DFT results

With DFT (PBEsol), we obtain for Ta_Zr in BaSrZr2O6 [I-42m, no. 121] (1 in every 8 substituted) (remark: doubtful) a net spin magnetization integrated over the cell of 0.252 μ_B and a largest atomic spin magnetic moment of 0.029 μ_B.
With DFT (PBEsol), we obtain for a (101)-oriented surface of Ba3In2O6 [I4/mmm, no. 139] (4.1 Å thick layer) an average nearest-neighbor distance of 2.227 Å, a vertical distance between the film's topmost and bottommost nuclei of 3.494 Å and a closest atom–atom distance of 2.076 Å.
With PET-OMAD-S (machine-learned potential), we obtain for Ga2AlAsNP [C2221] a polycrystalline shear modulus in the Voigt-Reuss-Hill approximation of 58.47 GPa, a Young's modulus (Voigt–Reuss–Hill average) of 146.3 GPa, a frequency of the highest optical mode at Γ in the computed cell of 587.7 cm^-1, a formation energy referenced to the I-4m2 phases of Ga2AlAs2P and Ga2AlN2P of 42.17 meV/atom, an isotropic Poisson ratio (VRH) of 0.251 and an empirical Vickers hardness estimate of 8.829 GPa.
Calculations on a two-dimensional (2D) nanosheet of CdCl2-type cobalt chloride (number of layers: 3) with r2SCAN+rVV10 yield an ionization potential (IP) of 6.87 eV.
With PBE+D3(BJ), we obtain for a two-dimensional (2D) nanosheet of WS2 (tungsten disulfide) [P63/mmc, no. 194] (number of layers: 2) an ionization potential (IP) of 5.27 eV. Experimentally, WS2 (R3m) has an ionisation energy of 5.74 eV (film, 1 layer).
With MACE-MPA-0 (machine-learned potential), we obtain for Ta2NbN3 [Amm2] a lowest q = 0 optical phonon frequency ν_opt (minus sign if imaginary) of 103.9 cm^-1.
With PBE+D3(BJ), we obtain for a neutral Te vacancy in HfSeTe [P3m1] (27-atom cell, from the pure elements) a defect formation enthalpy ΔHf of 2.80 eV.
Calculations on a (100)-oriented surface of B31 nickel monosilicide (5.1 Å thick layer) with DFT (PBEsol) yield a DOS near EF (about ±0.2 eV) of 0.744 states/eV per atom.
Calculations on I substituting for Te (site 1 of 8) in Ti2WMoTe8 [P3m1] (1 in 24) with rev-vdW-DF2 (remark: doubtful) yield a cell parameter along the c axis of 27.89 Å.
With PBE+D3, we obtain for the (10-10) surface of wurtzite AlP [P63mc] (10.0 Å film) an ionization potential (IP) of 5.72 eV.
Calculations on a (001)-oriented surface of Cs2CdF4 [I4/mmm, no. 139] (7.4 Å thick layer) with HSE06 hybrid DFT yield an ionization potential (IP) of 6.81 eV.
Calculations on ordered AlSe0.5S0.5 [P-6m2, no. 187] with PBE0@PBE yield a calculated largest energy gap near the Fermi level of 2.582 eV and a calculated electronic gap between occupied and empty levels of 2.582 eV.